Crystal & Symmetry & System & Method & Calculated VBM–CBM gap [eV] & experiment \\
\hline
monoclinic In1 S1 Sb3 Se5 & #8 & - & GW (G0W0 from HSE06) & 0.9 & - \\
tetragonal Al2 As3 B1 & #119 & biaxially strained by -0.75% in the (001) plane & HSE06 & 1.6 & - \\
tetragonal Bi1 Zr2 & #139 & at the lattice parameters of Ti$_2$Bi & WC & 0.0 & - \\
MgCN2 & R-3m & +3% uniaxial strain along [0001] & PBEsol & 3.4 & - \\
BaIn4GeSi2 & P4/mmm & - & HSE06 & 0.0 & - \\
CsK2Cu3As2 & R-3m & at 8 GPa & B3LYP & 2.1 & - \\
MoN2 & P63/mmc & +2.4% uniaxial strain along [11-20] & DD-RSH-CAM & 1.3 & - \\
BaMgAsBr & P4/nmm & -2% biaxial strain in the (110) plane & r²SCAN & 1.6 & - \\
chalcopyrite ZnSnN$_2$ & - & P = 5 GPa & r²SCAN & 0.5 & - \\
monoclinic O7 Si2 Sr1 Zr1 & #5 & - & r2SCAN+D3(BJ) & 5.3 & - \\
rhombohedral S1 Se4 Zn5 & #160 & - & LDA & 1.4 & ZnS0.2Se0.8 (P63mc): band gap 2.84 eV (nanostructure, UV-vis absorption edge) \\
tetragonal Cd1 S1 & #136 & -2.4% uniaxial strain parallel to [110] & LDA & 0.9 & unstrained Cd1 S1 (hexagonal (wurtzite), P63mc): band gap 2.44 eV (powder, UV-Vis diffuse reflectance) \\
rhombohedral Cd1 F6 Si1 & #148 & - & r2SCAN+D3(BJ)-ATM & 6.0 & - \\
monoclinic B1 Ba1 K1 O3 & #12 & - & GW (G0W0 from r2SCAN) & 5.6 & - \\
1T-PtS$_2$ & - & +3% (10-10) biaxial strain, out-of-plane dimension fixed & r²SCAN & 0.9 & unstrained PtS2 (P-3m1): band gap 0.95 eV (layer-type structure) \\
Be2Cd3Se5 & R3m & on the lattice of Be2Zn3Se5 & LAK & 2.3 & - \\
orthorhombic C1 Mo1 N1 Ta1 & #31 & at the lattice parameters of TaNbCN & HSE06 & 0.0 & - \\
tetragonal Al2 Ti3 W1 & #123 & - & PBEsol+DMFT & 0.0 & - \\
cubic Al1 Ga1 Sc2 & #225 & - & MS0 & 0.0 & - \\
orthorhombic Hf2 N1 Ta1 & #65 & - & HSE06 & 0.0 & - \\
Ta2IrAl3 & P63/mmc & - & HSEsol+SOC & 0.0 & - \\
tetragonal F1 Na2 Sb1 Sr1 & #123 & - & LDA & 0.7 & - \\
CoAlF5 & Immm & - & r²SCAN & 1.8 & - \\
powellite (CaMoO$_4$) & - & biaxially strained by -2% in the (001) plane & optB86b-vdW+U & 3.5 & unstrained CaMoO4 (I41/a): band gap 3.87 eV (powder, optical band gap) \\
rhombohedral Cu1 Ge1 Sb1 Te1 & #160 & applied [0001]–[11-20] shear of +1.2% & LDA & 0.0 & - \\
orthorhombic Al1 As3 Ga3 P1 & #25 & biaxially strained by -1.5% in the (001) plane & HSE06 & 1.8 & - \\
Cd3Mg3S2Se4 & P3m1 & - & B3LYP & 2.5 & - \\
TiAl2 & Cmcm & - & r²SCAN & 0.0 & - \\
tetragonal Al1 In4 Sb5 & #119 & applied [110]–[001] shear of +2.25% & HISS & 1.0 & - \\
rhombohedral Na1 O6 Pb2 Sc1 & #146 & +1% (10-10) biaxial strain, out-of-plane dimension fixed & r²SCAN & 1.2 & - \\
monoclinic Cu2 Ga2 Se3 Te1 & #5 & - & rev-vdW-DF2 & 0.0 & - \\
tetragonal As1 Ga1 In1 Sb1 & #99 & biaxially strained by +1.5% in the (001) plane & HISS+SOC & 0.0 & - \\